First-principles data

crystal & symmetry & case & theory & remark & result & experimental value \\
\hline
CoRe3 & P6_3/mmc & - & DFT (PBE) & - & density of electronic states g(E) within roughly 0.2 eV on either side of the Fermi level 0.876 states/eV per atom & - \\
TaAs2 & C2/m & (100) facet, 12.3 Å thick & DFT (PBE) & - & work function 4.75 eV & - \\
TiZrSrBaO6 & F-43m & - & DFT (PBEsol) & - & calculated band gap 2.39 eV & - \\
Ge3C2 & Cm & - & DFT (PBE) & - & ρ 5.672 g cm⁻³; mean distance to the closest neighbouring atom 1.949 Å; length of lattice vector a 19.46 Å; b-axis length 3.081 Å; lattice parameter c 4.866 Å; conventional unit-cell parameter β 103.9 deg & - \\
SnZnSeTe & R3m & - & DFT (PBEsol) & - & density of electronic states g(E) within roughly 0.4 eV on either side of the Fermi level 0.229 states/eV per atom & - \\
θ-TaN & - & neutral V_{Ta}, Ta-rich limit, 36-atom supercell & DFT (PBEsol) & - & formation energy E_f 3.80 eV & - \\
MoWTa & Fmm2 & (100) facet, 6.4 Å thick & DFT (PBEsol) & - & work function 4.12 eV & - \\
WSeTe & P6_3mc & 2D slab, number of layers: 1 & r2SCAN meta-GGA & doubtful & ionization potential (IP) 5.47 eV & - \\
In2Ba4S5Te2 & P4/mbm & - & DFT (PBE) & - & V/N 30.9 Å^3/atom & - \\
Al2GaIn2Sb5 & R3m & - & PET-OMat-S (machine-learned potential) & without LO-TO splitting & highest phonon wavenumber at q = 0 (without LO–TO splitting) 307 1/cm & - \\
Sc2AlN3 & C2/m & - & MACE-MPA-0 (machine-learned potential) & - & V/N 10.5 Å^3/atom & - \\
HfSeTe & P3m1 & 2D slab, 3-layer slab & rev-vdW-DF2 & doubtful: it includes the strain energy of another functional's geometry & cleavage energy 0.34 J/m² & - \\
Ag3Sb & Pmm2 & - & LAK & - & density of electronic states g(E) within roughly 0.4 eV on either side of the Fermi level 0.275 states/eV per atom & - \\
2H-MoTe2 & P6_3/mmc & 2D slab, 2-layer slab & rev-vdW-DF2 & - & mean distance to the closest neighbouring atom 2.729 Å; vertical height h between the lowest and highest atoms 10.65 Å; mean interlayer spacing ⟨d⟩ 7.026 Å & - \\
ordered GaTe0.5Se0.5 & P6_3mc & 2D slab, 2-layer slab & PBE+D3(BJ) & doubtful & ionization potential (IP) 4.80 eV & - \\
Sc4SSe3Te2 & - & 2D slab & DFT-LDA & - & ionization potential (IP) 5.72 eV & - \\
VTi2Zr2N5 & Imm2 & - & DFT (PBE) & - & total magnetic moment per atom 0.11 μ_B/atom & - \\
AgCa & Cmcm & - & DFT (PBE) & - & heat of formation -0.34 eV/atom & formation enthalpy -0.2902 eV/atom (alpha-TlI type, solution calorimetry) \\
AgCrTe2 & R3m & neutral Te-on-Cr antisite, 28-atom cell & r2SCAN meta-GGA & - & net spin magnetization integrated over the cell 19 μ_B; largest on-site spin moment 3.294 μ_B & - \\
Pd & Fm-3m & (111) surface, 6.8 Å film & DFT (PBE) & - & E_surf 1.34 J/m² & Pd (fcc, Fm-3m): mean surface energy 2.1 J/m² \\
CuZnO2 & P3m1 & F substituting for O (site 3 of 6), 1 in 18 & r2SCAN meta-GGA & - & density of electronic states g(E) within roughly 0.4 eV on either side of the Fermi level 0.643 states/eV per atom & - \\
Al2GaLi3O6 & C2/m & neutral Li_{Al}, 36-atom supercell & DFT (PBEsol) & - & mean outward displacement of first-shell atoms from the defect site 0.114 Å; largest displacement magnitude among host-lattice atoms 0.145 Å & - \\
Pb5S4Se & R-3m & (11-20) surface, 6.3 Å film & MS2 & doubtful: it includes the strain energy of another functional's geometry & E_surf 0.63 J/m² & - \\
MgBeO2 & P3m1 & neutral Be_{Mg}, relative to the pure elements, supercell of 36 atoms & r2SCAN meta-GGA & doubtful: it includes the strain energy of another functional's geometry & formation energy E_f -0.20 eV & - \\